Computed values

We ran PBE+D3(BJ) on In₂Ga₂Se₃Te (R3m, #160) and found that its energy of formation is -0.4 eV per atom.
When hcp metallic rhodium (P6₃/mmc, #194) (at 3 GPa) is calculated with MEAM (force field), the lowest optical phonon at the zone centre (negative if imaginary) is 173.4 cm⁻¹.
When TaNbO₅ (P2/m, #10) (+0.75% [001]/[010] shear strain) is calculated with r²SCAN (remark: doubtful), the mean electron mass is 0.72 electron masses.
When MgZnO₂ (R-3m, #166) (uniaxial strain ∥ [0001]: -2.25%) is calculated with PBE+U+D3(BJ)-ATM, the lowest optical phonon at the zone centre (negative if imaginary) is 175.6 cm⁻¹ and the mean electronic relative permittivity is 4.006.
When rock salt magnesium selenide (Fm-3m, #225) is calculated with GGA-PBEsol (remark: without LO-TO splitting), the top optical phonon is 191 cm⁻¹.
When GaInAsSb (R3m, #160) is calculated with PBE+D3, the volume is 30 Å³ per atom.
When SnCdSTe (R3m, #160) (at the lattice parameters of SnGeSTe) is calculated with rev-vdW-DF2 (remark: doubtful), the density of states within about 0.2 eV of the Fermi level is 0.110 states/eV per atom.
We ran SevenNet-l3i5 (machine-learned potential) on ScAlN2 (P4/mmm) and found that its volume is 10 Å³ per atom.
When CuGaO2 (R3m) is calculated with GGA-PBEsol, the volume is 12 Å³ per atom. In experiments on CuGaO2 (R-3m), the volume is 11.32 Å³/atom (diffraction).
When Na₂SeO (P-6m2, #187) is calculated with GGA-PBE, the energy of formation is -0.8 eV per atom.
When an isolated sheet of MgCaCl₄ is calculated with PW91 (remark: doubtful: it includes the strain energy of another functional's geometry), the energy of formation is -2.2 eV per atom.
When V₂CO (R-3m, #166) (+2% (0001) biaxial strain) is calculated with GGA-PBE, the volume is 10 Å³ per atom.
We ran GGA-PBEsol on GaAlO₃ (R3m, #160) (remark: without LO-TO splitting) and found that its top optical phonon is 769 cm⁻¹.
When LaNbSe₄ (P-4m2, #115) (at 3 GPa) is calculated with GGA-PBEsol, the volume is 24 Å³ per atom.
When In₃GaP₂As₂ (Cm, #8) (uniaxial strain ∥ [010]: -1%) is calculated with r²SCAN, the longest distance from In to its first shell of neighbours is 2.644 Å and the mean transverse strain is 0.257 %.
When Ga₃AlN₃Sb (P3m1, #156) is calculated with LDA, the theoretical band gap is 0.0 eV.
When aluminium niobate (P2₁/c, #14) is calculated with SevenNet-0 (machine-learned potential), the shear modulus (Hill average) is 98.78 GPa and the Young's modulus (Hill average) is 262.2 GPa.
When CuSiC (F-43m, #216) is calculated with GGA-PBEsol, the energy of formation is 1.3 eV per atom.
When Cu₂CdSnO₄ (C2/m, #12) (-0.75% (001) biaxial strain) is calculated with MACE-MPA-0 (machine-learned potential), the energy relative to the unstrained cell is 1.023 meV/atom and the mean in-plane stress, positive in tension is -1.485 GPa.
When W₂MoSi₆ (Fmmm, #69) is calculated with LDA (remark: doubtful: it includes the strain energy of another functional's geometry), the energy of formation is -0.5 eV per atom.
We ran LAK on EuBaHfTiO₆ (F-43m, #216) (at the lattice parameters of EuSrHfTiO₆) and found that its net moment is 0.7 μB per atom.
When Au₂ClBr (Amm2, #38) is calculated with r²SCAN (remark: doubtful: it includes the strain energy of another functional's geometry), the energy of formation is 0.0 eV per atom.
When α-PbF2 (Pnma) (+1% biaxial strain in the (010) plane, other dimensions held) is calculated with GGA-PBE (remark: doubtful), the hole mass (harmonic mean over directions) is 1.643 m_e.
When Al₂Pt (P4/mmm, #123) is calculated with vdW-DF-C09, the density of states within about 0.2 eV of the Fermi level is 0.415 states/eV per atom and the mean Fermi velocity is 8.121 10⁵ m/s.
When BST 50/50 (P4/mmm, #123) is calculated with GGA-PBEsol, the volume is 12 Å³ per atom.
When InGaAl₂O₆ (R3, #146) (-2.4% (10-10) biaxial strain) is calculated with GGA-PBEsol, the mean electron mass is 0.31 electron masses.
When In₂ScAlN₄ (Pm, #6) (+2% (100) biaxial strain) is calculated with GGA-PBEsol, the volume is 14 Å³ per atom.
We ran GGA-PBEsol on NaIrSi₃ (I4mm, #107) (remark: without LO-TO splitting) and found that its top optical phonon is 410 cm⁻¹.
We ran MACE-MPA-0 (machine-learned potential) on Ca₃BiPAs₂ (P-6m2, #187) and found that its volume is 36 Å³ per atom.
When Mn₂SeTe (P-6m2, #187) (at the lattice parameters of Mn₂STe) is calculated with GGA-PBE, the mean distance to the nearest neighbour is 2.662 Å and the mean distance from the Se site to its 6 nearest neighbours is 2.624 Å.
When Ga5PSb4 (P4/mmm) is calculated with PBE+D3 (remark: doubtful: it includes the strain energy of another functional's geometry), the energy of formation is 0.2 eV per atom.
When Ga₃SbAs₂ (I-4m2, #119) is calculated with HSEsol, the theoretical smallest direct gap is 0.473 eV.